Simulation summary

According to r2SCAN, Rh3V in Pm-3m, No. 221 (uniaxial [001] strain of +2.4%, laterally clamped) has a mean distance to the nearest neighbour of 2.668 Å, a shortest distance from V to its first shell of neighbours of 2.668 Å and a longest distance from V to its first shell of neighbours of 2.701 Å.
According to PBEsol, θ-Al2O3 (ε_biax = +2% in the (001) plane) (remark: without LO-TO splitting) has a top optical phonon of 807 cm-1. In the lab, unstrained Al2O3 (corundum, R-3c) shows a highest zone-centre phonon of 751 cm⁻¹ (ceramic, Raman backscattering).
According to r2SCAN, AgCu2PTe4 in I-42m, No. 121 has a density of 5.957 g/cm³, a mean distance to the nearest neighbour of 2.573 Å, a lattice constant a of 6.143 Å, a lattice constant c of 11.47 Å and a mean distance from the P site to its 4 nearest neighbours of 2.540 Å.
According to PBEsol, ordered AlP0.2Sb0.8 in I-4, No. 82 (ε_biax = +2.4% in the (001) plane) has a theoretical smallest direct gap of 1.389 eV.
According to r2SCAN+D3(BJ)+SOC, InNbO4 in Pnc2, No. 30 has a theoretical smallest direct gap of 3.839 eV.
According to PBEsol, N2Zr3 in R-3c, No. 167 has a phonon-limited resistivity at 300 K of 35.0 μΩ cm.
According to r2SCAN, AgBS2 in I-42d, No. 122 (ε_biax = -3% in the (001) plane) has a strain normal to the (001) plane of 4.454 %.
At the r2SCAN level, tetragonal Ag2CdI4 in I-42m, No. 121 (ε_biax = +1.2% in the (100) plane) shows a volume of 38.8 Å³/atom.
According to PBEsol+DMFT, Ge2HfNb in Imm2, No. 44 has a largest lasting moment of a d shell in the paramagnet of 0.147 μB, a largest instantaneous moment of a d shell of 1.752 μB and a mass enhancement of the quasiparticles of 1.061.
At the r2SCAN+D4 level, AgAlS2 in Pna2_1, No. 33 (remark: without LO-TO splitting) shows a top optical phonon of 468 cm-1.
According to HSE06, Ir6WZr in P-6m2, No. 187 has a volume of 14.7 Å³/atom.
At the LDA level, Br2ILa in R-3m, No. 166 shows a lowest optical phonon at the zone centre (negative if imaginary) of 38.24 cm⁻¹.
At the r2SCAN+rVV10 level, Au2Pt3 in P-3m1, No. 164 (ε_biax = +1% in the (11-20) plane) shows a theoretical band gap of 0.00 eV.
According to LDA, InOPS3 in P1, No. 1 (remark: doubtful) has a hole mass (harmonic mean over directions) of 1.106 m_e.
According to HSE06, Mg2Cd3S3Se2 in R3m has a lattice constant a of 4.171 Å, a lattice constant c of 51.26 Å, a density of 4.129 g/cm³, a mean distance to the nearest neighbour of 2.538 Å, a shortest distance from Se to its first shell of neighbours of 2.577 Å and a longest distance from Se to its first shell of neighbours of 2.648 Å.
According to TM, BInNbTi2 in P4/mmm, No. 123 (lattice parameters set to HfTi2InB values) has a density of states within about 0.2 eV of the Fermi level of 0.758 states/eV per atom.
According to HSE06, Br2H2SSeTl4 in Pm, No. 6 (remark: doubtful: it includes the strain energy of another functional's geometry) has an energy of mixing from Tl2HSBr and Tl2HSeBr in the P21/m structure of 1.209 meV/atom.
At the PBEsol level, InLiS2 in P-3m1, No. 164 shows a long-wavelength refractive index (mean over directions) of 2.641 and a birefringence (extraordinary less ordinary index) of -0.192. Experiment gives InLiS2 (Pna21) a refractive index of 2.0703 (single crystal, at 10000 nm, greatest principal value, as-grown).
At the r2SCAN level, Ir2SnTi in I4/mmm, No. 139 shows a density of 14.55 g/cm³, a mean distance to the nearest neighbour of 2.774 Å and a mean distance from Ir to its 12 nearest neighbours of 2.817 Å.
According to optB88-vdW, Al4HfTi2 in I4/mmm, No. 139 has a density of states within about 0.2 eV of the Fermi level of 0.758 states/eV per atom.
According to HSE06, Li3S4Sb in I-42m, No. 121 has a theoretical smallest direct gap of 3.410 eV.
According to MACE-MPA-0 (machine-learned potential), Y6BiO12 in R-3 (-4.5% biaxial strain in the (11-20) plane) (remark: without LO-TO splitting) has a top optical phonon of 652 cm-1.
At the rVV10 level, S4Se2TiV2 in P-3m1, No. 164 shows a density of 4.129 g/cm³, a mean distance to the nearest neighbour of 2.430 Å, a lattice constant a of 3.380 Å, a lattice constant c of 17.72 Å and a mean distance from the V site to its 6 nearest neighbours of 2.458 Å.
According to r2SCAN+SOC, InRh2Ti in Fm-3m, No. 225 (lattice parameters set to MgRh2In values) has a density of states within about 0.2 eV of the Fermi level of 0.852 states/eV per atom and a mean Fermi velocity of 2.662 10⁵ m/s.
According to r2SCAN+rVV10, MoV2S6 in R-3 (+2.4% uniaxial strain along [11-20]) has a density of states within about 0.2 eV of the Fermi level of 0.615 states/eV per atom, an energy relative to the unstrained cell of 5.024 meV/atom and a uniaxial stress, positive in tension of 3.741 GPa.
At the r2SCAN level, RhTiZn in P4mm, No. 99 shows an energy of formation of -0.58 eV/atom.
According to PBEsol, H4Mg2Pd in I4/mmm, No. 139 has a bulk modulus of 78 GPa.
At the LDA level, CaIn3Pd4 in Im-3m shows a density of states within about 0.4 eV of the Fermi level of 0.411 states/eV per atom and a highest zone-centre vibration of the computed cell of 247.6 cm⁻¹.
At the HSE06 level, Mg2Si in Fm-3m, No. 225 (uniaxial [001] strain of +2.4%) shows a theoretical smallest direct gap of 2.373 eV, an energy relative to the unstrained cell of 4.417 meV/atom and a uniaxial stress, positive in tension of 2.767 GPa. In the lab, unstrained Mg2Si (Fm-3m) shows a smallest direct gap of 2.17 eV.
At the r2SCAN+D3(BJ) level, AuCdCsTe2 in Cmme, No. 67 (remark: doubtful: it includes the strain energy of another functional's geometry) shows an energy of formation of -0.68 eV/atom.
According to PET-OMAD-S (machine-learned potential), Cd2MgS4Zn in P-42m, No. 111 has an energy of formation of -0.87 eV/atom.
According to PET-OMAD-S (machine-learned potential), Cu6Ga2N in Fm-3m, No. 225 has a volume of 11.8 Å³/atom.